PBEsol predicts that ScInSnSiO7 (P1) has a ρ of 4.815 g/cm3, a mean nearest-neighbour distance of 1.828 Å, a unit cell dimension a of 5.118 Å, a b-axis length of 5.481 Å, a lattice parameter c of 5.489 Å and a Sn-site bond length averaged over the 4 nearest neighbours of 1.964 Å. In the lab, RbO (Immm) shows a density of 3.8 g/cm³. r2SCAN predicts that cubic RbO (F$\bar{4}$3m) has a ρ of 2.700 g/cm3, a mean nearest-neighbour distance of 2.726 Å, a unit cell dimension a of 6.296 Å and a closest interatomic contact involving rubidium of 2.726 Å. PBEsol predicts that hexagonal CoVSi (P$\bar{6}$2m) has a ρ of 6.531 g/cm3, a mean nearest-neighbour distance of 2.334 Å, a unit cell dimension a of 5.901 Å, a lattice parameter c of 3.489 Å and a V-site bond length averaged over the 15 nearest neighbours of 2.734 Å. Experimentally, BiPtHo (F-43m) has a = 6.632 Å (powder X-ray diffraction). PBEsol gives half-Heusler BiPtHo (remark: not the ground state) a ρ of 12.77 g/cm3, a mean nearest-neighbour distance of 2.886 Å, a unit cell dimension a of 6.664 Å and a Ho-site bond length averaged over the 4 nearest neighbours of 2.886 Å. PBE predicts that orthorhombic LuKSeTe (Pmm2) has a ρ of 4.100 g/cm3, a mean nearest-neighbour distance of 2.890 Å, a unit cell dimension a of 4.488 Å, a b-axis length of 4.737 Å, a lattice parameter c of 8.012 Å and a K-site bond length averaged over the 4 nearest neighbours of 3.342 Å. PBEsol predicts that LaBiAl2O6 (R32) has a ρ of 7.630 g/cm3, a mean nearest-neighbour distance of 2.011 Å, a unit cell dimension a of 5.369 Å, a lattice parameter c of 13.02 Å and an Al-site bond length averaged over the 6 nearest neighbours of 1.911 Å. r2SCAN predicts that monoclinic Sr$_3$Si$_2$Sb$_4$ (C2/c) has a ρ of 4.527 g/cm3, a mean nearest-neighbour distance of 2.786 Å, a unit cell dimension a of 9.768 Å, a b-axis length of 18.18 Å, a lattice parameter c of 7.959 Å and a β (conventional cell) of 123.2 deg. PBE predicts that monoclinic Y$_4$PO$_4$Cl (P2/m) has a ρ of 4.735 g/cm3, a mean nearest-neighbour distance of 2.370 Å, a unit cell dimension a of 6.614 Å, a b-axis length of 3.833 Å, a lattice parameter c of 6.724 Å and a β (conventional cell) of 90.74 deg. PBE gives orthorhombic Al$_2$ScInN$_4$ (Pmm2) a ρ of 4.615 g/cm3, a mean nearest-neighbour distance of 1.977 Å, a unit cell dimension a of 3.460 Å, a b-axis length of 4.527 Å, a lattice parameter c of 6.196 Å and a Sc-site bond length averaged over the 3 nearest neighbours of 2.139 Å. PBE+D3(BJ) predicts that trigonal HfSSe (P3m1) has a ρ of 7.013 g/cm3, a mean nearest-neighbour distance of 2.579 Å, a unit cell dimension a of 3.655 Å, a lattice parameter c of 5.926 Å and a Hf-site bond length averaged over the 6 nearest neighbours of 2.601 Å. PBEsol predicts that Pb4Te3Se (Pm-3m) (+2% uniaxial strain along [110]) has a ρ of 8.312 g/cm3, a mean nearest-neighbour distance of 3.175 Å, a minimum first-shell coordination distance d$_{min}$ of Se of 3.175 Å, a longest Se bond length in the first coordination shell of 3.187 Å and a mean strain normal to the load axis of -0.656 %. r2SCAN gives monoclinic Al$_2$Ga$_3$InSb$_6$ (Cm) a ρ of 5.095 g/cm3, a mean nearest-neighbour distance of 2.673 Å, a unit cell dimension a of 22.78 Å, a b-axis length of 4.387 Å, a lattice parameter c of 7.230 Å and a β (conventional cell) of 90.04 deg.